LiMoO$_{4}$Rb in Cc was studied in r²SCAN, where its bulk modulus B$_{0}$ equals 23 GPa.
Within PBEsol+DMFT at 600 K with a fixed double counting, paramagnetic, CoGaMn in P$\bar{3}$m1 (double counting: fixed, bands: pbesol, kelvin: 600) is found to have a DMFT spectral gap in the paramagnetic state of 0.0 eV, a maximum single-axis long-lived local moment of the paramagnetic phase from DMFT of 3.40 μ_B and a largest DMFT instantaneous on-site magnetic moment (z component) of 3.59 μ_B.
Within Boltzmann equation in r²SCAN+rVV10, Ba$_{2}$IrO$_{5}$ in Pnma (temperature: 300) (remark: without scattering by spins) is found to have a mean κ$_{lat}$ at T = 300 K obtained by solving the phonon Boltzmann equation with r2SCAN force constants of 2.02 W/m-K, a smallest principal value of the lattice thermal conductivity tensor at 300 K from the Boltzmann transport equation with r²SCAN of 1.46 W/m-K and a κ$_{L}$ anisotropy (max/min) at 300 K from the r²SCAN phonon BTE of 2.02.
Within r²SCAN+rVV10, In3AlSb4 in P-43m is found to have a bulk modulus B$_{0}$ of 19 GPa.
Within HSE06, LaAuO2 in P63/mmc is found to have a calculated direct band gap of 3.84 eV and a calculated band gap including spin-orbit coupling of 3.46 eV.
Within r²SCAN+rVV10, AlInMgTe$_{4}$ in I$\bar{4}$ is found to have a calculated direct band gap of 1.44 eV.
CaCu$_{3}$O$_{12}$Rh$_{4}$ in Im$\bar{3}$ was studied in r²SCAN, where its crystallographic density D$_{x}$ equals 6.87 g/cm^3, its energy above the lowest-energy combination of other phases equals 9 meV atom⁻¹, its E$_{coh}$ per atom equals 4.61 eV/atom and its density of states at the Fermi level equals 0.49 per eV per atom.
MgMnTe$_{2}$ in P$\bar{4}$m2 was studied in r²SCAN, where its bulk modulus B$_{0}$ equals 39 GPa.
Within r²SCAN, the Heusler AlCo$_{2}$Ti(210) surface in Fm$\bar{3}$m is found to have a WF of 4.1 eV.
Within r²SCAN, V3CP in Cmcm is found to have a formation energy from the elements of -0.8 eV/atom.
MgCoF6 in C2/m was studied in r²SCAN+U, where its crystallographic density D$_{x}$ equals 3.43 g/cm^3 and its energy above the lowest-energy combination of other phases equals 17 meV atom⁻¹.
Al$_{3}$PtSc$_{3}$Si$_{2}$ in P$\bar{6}$2m was studied in r²SCAN, where its shear elastic modulus equals 80 GPa and its Young modulus equals 197 GPa.
Within r²SCAN, Ga$_{2}$Mn$_{3}$O$_{8}$ in C2/m is found to have a formation energy from the elements of -2.0 eV/atom.
Magnéli phase O$_{11}$V$_{6}$ was studied in HSE06, where its largest atomic magnetic moment equals 1.47 μ_B, its spontaneous magnetization equals 0.55 T and its lowest energy among non-FM spin configurations, referenced to FM equals 3 meV per magnetic atom.
Within r²SCAN, the AuY$_{3}$(031) surface in Pnma is found to have a WF of 3.4 eV.
Within r²SCAN, KNiS$_{3}$Ti in P2$_{1}$/m is found to have a formation energy from the elements of -1.3 eV/atom.
the CoFe$_{8}$(210) surface in I4/mmm was studied in r²SCAN, where its surface energy per unit area equals 2.6 J m⁻².
Within r²SCAN, Ir$_{19}$P$_{12}$Tm$_{5}$ in P$\bar{6}$2m (remark: 4f levels left out) is found to have a calculated bandgap energy of 0.0 eV.
Within r²SCAN, Sc2ZrN3 in P-3m1 is found to have a magnetic moment per atom of 0.0 μB/atom.
CsLi$_{2}$Sb in Pmmn was studied in AFQMC on cohesion (against r²SCAN+rVV10), where its AFQMC correction to the cohesive energy equals 0.01 eV/atom.
Ca$_{2}$FeH$_{6}$ in Fm$\bar{3}$m was studied in r²SCAN+rVV10, where its shear elastic modulus equals 51 GPa and its Young modulus equals 121 GPa.
FeO$_{3}$Tb in Pnma was studied in r²SCAN, where its average volume per atom equals 11 Å³/atom. When FeO3Tb (Pnma) is measured, the volume is 11.39 Å³/atom (diffraction).
Within r²SCAN, CsCl-type CoZr is found to have a largest atomic magnetic moment of 1.50 μ_B, a spontaneous magnetization of 0.35 T, an absolute value of the spin polarization at E$_{F}$ of 56 % and a lowest energy among non-FM spin configurations, referenced to FM of 17 meV per magnetic atom.
Within HSE06 with spin-orbit coupling, As$_{7}$BiIn$_{8}$ in F$\bar{4}$3m is found to have a HSE06 band gap reduction due to spin-orbit coupling of 0.00 eV.